Formula; Symmetry; expt.; Method; Mean atomic volume [Å3/atom]
CoCrI6; C2/c, no. 15; -; r2SCAN+U+rVV10; 33.5
Rb3Bi2Br3Cl6; P321, no. 150; -; r2SCAN+rVV10; 34.5
Ag2Te2S5; Ima2; -; r2SCAN+rVV10; 24.6
Ti5PtZn2; I4/mmm, no. 139; -; r²SCAN; 15.8
TaCu3Po2Se2; Cmm2, no. 35; -; r2SCAN+rVV10; 24.7
LaScPt; P4/nmm, no. 129; -; r²SCAN; 24.9
Ta3Nb4Sn; P4/mmm, no. 123; -; r²SCAN; 18.4
LiBrO4·H2O; C2/c, no. 15; -; r²SCAN; 10.9
Pr3Sn5; Cmcm, no. 63; -; r²SCAN; 28.4
La2PdS3; C2/c, no. 15; -; r2SCAN+rVV10; 25.1
Mg2RuZn3; R-3m, no. 166; -; r²SCAN; 15.7
Fr2GeTe3O12; R-3m; -; r²SCAN; 14.3
Li3FeSiO5; Pna2_1, no. 33; -; r2SCAN+U; 10.3
Y4CuGa; C2/c, no. 15; -; r²SCAN; 26.8
SrPtH3; C2/c; -; r²SCAN; 13.1
Hf3NiSi3; C2/m, no. 12; -; r²SCAN; 15.9
C2H11N2O4P; P2_1/c, no. 14; volume = 8.40 Å³/atom (diffraction); r2SCAN+rVV10; 8.1
TaV3Te8; R-3m, no. 166; -; r2SCAN+rVV10; 27.2
C34H28CaN2O8P2; C2, no. 5; -; r2SCAN+rVV10; 10.1
Ti4W2In3C3; C2/c, no. 15; -; r²SCAN; 14.7
CsAgSrCl4; P2_1/m, no. 11; -; r2SCAN+rVV10; 30.1
Cr2CN; Pmm2, no. 25; -; r²SCAN; 8.1
LiMnOTe; Pmma, no. 51; -; r²SCAN; 17.7
C14H10Br2HgN4S2; C2/c, no. 15; -; r2SCAN+rVV10; 13.1